First-principles data

formula  space group  system  theory  remark  V/N [Å³ per atom]  measured
orthorhombic ordered BeZnS0.5Te1.5  Pmm2  at 0.5 GPa  HSE  -  23.0  -
LiMoPO  Pmma  -  r²SCAN  -  14.3  -
monoclinic ordered Rb0.5Li0.5HBrCl  C2  -2.4% uniaxial strain along [010]  GGA-PBEsol  -  24.5  -
orthorhombic TiCo2Zn3  Cmmm  -  PET-OMat-S (machine-learned potential)  -  13.2  -
monoclinic In2ZnTe2  P21/m  -  r²SCAN  -  29.1  -
NiRuF6  P312  -2% uniaxial strain along [1-100]  MACE-MPA-0 (machine-learned potential)  -  12.0  -
orthorhombic CsNa2As  Pmmn  -  PBEsol+D3  -  32.0  -
rhombohedral CuPbF6  R-3  -  GGA-PBEsol  -  14.4  -
monoclinic La8Cu2Ag  C2/m  -0.8% biaxial strain in the (010) plane  r²SCAN  -  30.4  -
rhombohedral TaV2C2  R-3m  -0.8% biaxial strain in the (11-20) plane  GGA-PBEsol  -  10.8  -
orthorhombic MoAl2SbO8  Cmmm  -  PET-OMat-S (machine-learned potential)  not the ground state  10.4  -
rhombohedral Bi3SbTe6  R-3m  at 4 GPa  rev-vdW-DF2  -  31.4  -
rock-salt LiH  -  -  DFT-LDA  -  7.5  volume 8.45 Å³/atom (diffraction)
Mg3S2Te  P-3m1  -  optB88-vdW  -  21.0  -
hexagonal TaSn2  P6222  -  GGA-PBEsol  -  20.2  TaSn2 (Fddd): volume 22.04 Å³/atom (diffraction)
trigonal VInSbF6  P3  spins parallel  r2SCAN+rVV10  -  15.7  -